When hexagonal Ni5Ca in P6/mmm is calculated with r2SCAN, the magnetic polarization J is 0.37 T and the degree of spin polarisation at the Fermi energy is -69 %.

We ran r2SCAN+rVV10 on monoclinic NpK3Cl7 in Cm and found that its magnetic polarization J is 0.10 T.

We ran r2SCAN on orthorhombic AmBS3 in Pna21 and found that its magnetic polarization J is 0.69 T and its degree of spin polarisation at the Fermi energy is 100 %.

We ran r2SCAN on Rb3Zn2F9 in R-3c and found that its magnetic polarization J is 0.11 T and its degree of spin polarisation at the Fermi energy is -100 %.

We ran r2SCAN+U on monoclinic MnNa3F6 in P21/c and found that its magnetic polarization J is 0.38 T.

We ran r2SCAN on triclinic CuYb2Ge4O12 in P-1 and found that its magnetic polarization J is 0.048 T.

When Zr2Fe5SiB2 in Pm is calculated with r2SCAN, the magnetic polarization J is 0.28 T and the degree of spin polarisation at the Fermi energy is -45 %.

When TlCeIn2Cl6 in R3 is calculated with r2SCAN+U, the magnetic polarization J is 0.034 T.

When orthorhombic Pt2NiCo in Pmmm is calculated with r2SCAN, the magnetic polarization J is 0.82 T and the degree of spin polarisation at the Fermi energy is -64 %.

When tetragonal ReEuBa2O6 in I4/m is calculated with r2SCAN, the magnetic polarization J is 0.61 T and the degree of spin polarisation at the Fermi energy is 100 %.

We ran r2SCAN on orthorhombic IrNi5Co6 in Cmmm and found that its magnetic polarization J is 1.38 T and its degree of spin polarisation at the Fermi energy is -55 %.

When monoclinic Cr5RbTe8 in C2/m is calculated with r2SCAN+rVV10, the magnetic polarization J is 0.46 T and the degree of spin polarisation at the Fermi energy is 98 %.

When C20H40Cl2CoN8O6 in P-1 is calculated with r2SCAN+rVV10, the magnetic polarization J is 0.050 T.

We ran r2SCAN on MnFeCoGe in F-43m and found that its magnetic polarization J is 1.71 T and its degree of spin polarisation at the Fermi energy is -53 %. In the lab, MnFeCoGe (F-43m) shows a saturation moment per atom of 0.95 μB (quaternary Heusler, Y type, quoted from earlier experiment).

When tetragonal Ir3Hf2Ca in P4/mmm is calculated with r2SCAN, the magnetic polarization J is 0.006 T and the degree of spin polarisation at the Fermi energy is 7 %.

When orthorhombic FeMnTa in Imma is calculated with r2SCAN, the magnetic polarization J is 1.07 T and the degree of spin polarisation at the Fermi energy is 3 %.

When orthorhombic PuCrCsO6 in Imma is calculated with r2SCAN+U, the magnetic polarization J is 0.25 T and the degree of spin polarisation at the Fermi energy is 100 %.

We ran r2SCAN on tetragonal AlCeGeO in P4/nmm and found that its magnetic polarization J is 0.15 T and its degree of spin polarisation at the Fermi energy is 77 %.

We ran r2SCAN+U on Cs2CeCu3F12 in R-3m and found that its magnetic polarization J is 0.038 T.

We ran r2SCAN on tetragonal PtRhMnHf in I-4m2 and found that its magnetic polarization J is 0.86 T and its degree of spin polarisation at the Fermi energy is -14 %.

When rhombohedral Pd7Sr2 in R-3m is calculated with r2SCAN, the magnetic polarization J is 0.028 T and the degree of spin polarisation at the Fermi energy is 11 %.

We ran r2SCAN on tetragonal Zn4RhNi15 in P4/mmm and found that its magnetic polarization J is 0.45 T and its degree of spin polarisation at the Fermi energy is -61 %.

We ran r2SCAN+rVV10 on monoclinic PuSrLi2Cl8 in P2/m and found that its magnetic polarization J is 0.15 T.

We ran r2SCAN+U on CsMnF4·2H2O in C2/c and found that its magnetic polarization J is 0.30 T.